Formula  Space group  System  Theory  Remark  Result  observed
Ca₂La₂Zn  Cmcm, No. 63  -  PBEsol  -  near-Fermi-level density of states (DOS, window half-width ≈ 0.4 eV) 1.208 states/eV per atom; highest Γ-point phonon frequency of the simulation cell 171.9 1/cm; Ca₄Zn–La₄Zn mixing energy (I4/mmm endmembers as reference) 61.85 meV/atom  -
CaMo₂O₄  Cmcm, No. 63  -  optB86b-vdW+U  -  near-Fermi-level density of states (DOS, window half-width ≈ 0.4 eV) 0.301 states/eV per atom  -
La2YLuPSbBi2  Pm  -  r2SCAN  -  near-Fermi-level density of states (DOS, window half-width ≈ 0.4 eV) 0.149 states/eV per atom; highest Γ-point phonon frequency of the simulation cell 225.2 1/cm; La₂Y₂PSbBi₂–La₂Lu₂PSbBi₂ mixing energy (P2/m endmembers as reference) -1.249 meV/atom  -
Sc4TiVPt6  C2/m  -  AM05  -  near-Fermi-level density of states (DOS, window half-width ≈ 0.4 eV) 0.832 states/eV per atom; spin polarisation in the vicinity of the Fermi level 9.20 %; maximum site-projected spin moment 2.203 Bohr magnetons  -
Ga₂Al₄N₃As₃  Cm, No. 8  +0.8% [100] uniaxial strain  PBEsol  -  near-Fermi-level density of states (DOS, window half-width ≈ 0.4 eV) 0.089 states/eV per atom; energy relative to the unstrained structure 0.325 meV/atom; σ_uniaxial (tensile > 0) 0.762 GPa  -
Rh3Pd3Zn3InGa2  Cmm2  at 8 GPa  HSEsol  -  near-Fermi-level density of states (DOS, window half-width ≈ 0.4 eV) 0.235 states/eV per atom  -
NbV₂Al  I4/mmm, No. 139  -  HSE06  -  near-Fermi-level density of states (DOS, window half-width ≈ 0.4 eV) 0.514 states/eV per atom; highest Γ-point phonon frequency of the simulation cell 359.6 1/cm; V₃Al–Nb₃Al mixing energy (P4/mmm endmembers as reference) 50.58 meV/atom  -
TaMo₅  P2/m, No. 10  -  MS-B86bl  -  near-Fermi-level density of states (DOS, window half-width ≈ 0.4 eV) 0.512 states/eV per atom  -
Ta₃P₅  Cmcm, No. 63  +3% biaxial strain parallel to (010)  HISS+SOC  -  near-Fermi-level density of states (DOS, window half-width ≈ 0.4 eV) 0.359 states/eV per atom; energy relative to the unstrained structure 19.99 meV/atom; avg. in-plane stress (+ = tension) 5.436 GPa  -
La₆As₂SbP₃  C2/m, No. 12  -  TM  -  near-Fermi-level density of states (DOS, window half-width ≈ 0.4 eV) 0.178 states/eV per atom  -
Ag₂Ge  P-1, No. 2  -  PBEsol  -  near-Fermi-level density of states (DOS, window half-width ≈ 0.4 eV) 0.337 states/eV per atom; highest Γ-point phonon frequency of the simulation cell 155.4 1/cm  -
TaSe2  P-6m2  -3% biaxial strain in the (0001) plane  mBEEF  -  near-Fermi-level density of states (DOS, window half-width ≈ 0.4 eV) 0.615 states/eV per atom  -
CdMnSn  P4/nmm  -  r2SCAN  not the ground state  near-Fermi-level density of states (DOS, window half-width ≈ 0.4 eV) 0.517 states/eV per atom; maximum site-projected spin moment 4.041 Bohr magnetons  -
TiC  Immm, No. 71  cell parameters taken from TiB  LDA  -  near-Fermi-level density of states (DOS, window half-width ≈ 0.4 eV) 0.174 states/eV per atom  -
MgSc₃Co₂  P4/mmm, No. 123  -  PBEsol  doubtful: two programs disagree under PBEsol  near-Fermi-level density of states (DOS, window half-width ≈ 0.4 eV) 0.684 states/eV per atom; maximum site-projected spin moment 0.497 Bohr magnetons  -
HfGe  Pnma, No. 62  -  r2SCAN  -  near-Fermi-level density of states (DOS, window half-width ≈ 0.4 eV) 0.264 states/eV per atom  -
TaVIr₆Al₄  I4/mmm, No. 139  -  LDA  -  near-Fermi-level density of states (DOS, window half-width ≈ 0.4 eV) 0.375 states/eV per atom  -
CuPt₄  I4/m, No. 87  -  AM05  -  near-Fermi-level density of states (DOS, window half-width ≈ 0.4 eV) 1.126 states/eV per atom  -
In₇N₃As₃Sb  Imm2, No. 44  -  rMS-RPBEl  -  near-Fermi-level density of states (DOS, window half-width ≈ 0.4 eV) 0.147 states/eV per atom  -
Ti6C5  C2/m  -  optB86b-vdW  -  near-Fermi-level density of states (DOS, window half-width ≈ 0.4 eV) 0.316 states/eV per atom  -
Sn7Ge3PbSi  P3m1  at 1.5 GPa  HSE06  -  near-Fermi-level density of states (DOS, window half-width ≈ 0.4 eV) 0.042 states/eV per atom  -
Zr₃TiV₂C₆  P3m1, No. 156  cell parameters taken from Ta₃TiV₂C₆  r2SCAN  -  near-Fermi-level density of states (DOS, window half-width ≈ 0.4 eV) 0.300 states/eV per atom  -
ordered Ta₀.₈Nb₀.₂  P-1, No. 2  -  LDA  -  near-Fermi-level density of states (DOS, window half-width ≈ 0.4 eV) 1.385 states/eV per atom  -
ordered Hf₀.₅Ti₀.₅Te₂  Imm2, No. 44  -  WC  doubtful: the cell's symmetry or starting geometry may have kept it from a lower structure  near-Fermi-level density of states (DOS, window half-width ≈ 0.4 eV) 0.626 states/eV per atom  -
Ta₂NbC₃  Amm2, No. 38  -  OFR2  -  near-Fermi-level density of states (DOS, window half-width ≈ 0.4 eV) 0.757 states/eV per atom  -
BaZn2Bi2  Fmmm  -  HSEsol  -  near-Fermi-level density of states (DOS, window half-width ≈ 0.4 eV) 0.218 states/eV per atom  -
TaAsO  P2₁/c, No. 14  -  TASK  -  near-Fermi-level density of states (DOS, window half-width ≈ 0.4 eV) 0.218 states/eV per atom  -
Ti₃CrN₄  Pm-3m, No. 221  -  BEEF-vdW  -  near-Fermi-level density of states (DOS, window half-width ≈ 0.4 eV) 0.431 states/eV per atom; spin polarisation in the vicinity of the Fermi level -2.23 %; isotropic shear modulus μ (Hill approximation) 169.7 GPa; Young's modulus (Voigt–Reuss–Hill average) 418.0 GPa; highest Γ-point phonon frequency of the simulation cell 551.5 1/cm; maximum site-projected spin moment 2.360 Bohr magnetons  -
Zr₃VRu₄  Im-3m, No. 229  -  AM05  -  near-Fermi-level density of states (DOS, window half-width ≈ 0.4 eV) 0.952 states/eV per atom; spin polarisation in the vicinity of the Fermi level 29.36 %; maximum site-projected spin moment 0.629 Bohr magnetons  -
Ta₂TiCN₂  Ama2, No. 40  -  r2SCAN  -  near-Fermi-level density of states (DOS, window half-width ≈ 0.4 eV) 0.385 states/eV per atom  -
eta-Mn3N2  I4/mmm  +1.5% biaxial strain in the (001) plane  r2SCAN+rVV10  -  near-Fermi-level density of states (DOS, window half-width ≈ 0.4 eV) 0.292 states/eV per atom; maximum site-projected spin moment 3.567 Bohr magnetons; energy relative to the unstrained structure 4.465 meV/atom; avg. in-plane stress (+ = tension) 4.583 GPa  unstrained Mn3N2 (I4/mmm): ordered moment 3.4 μB (for Mn, 11 K, neutron powder diffraction)
NbW₂Mo₉  Immm, No. 71  -1.5% biaxial strain parallel to (010)  HISS  -  near-Fermi-level density of states (DOS, window half-width ≈ 0.4 eV) 0.380 states/eV per atom; energy relative to the unstrained structure 11.94 meV/atom; avg. in-plane stress (+ = tension) -8.480 GPa  -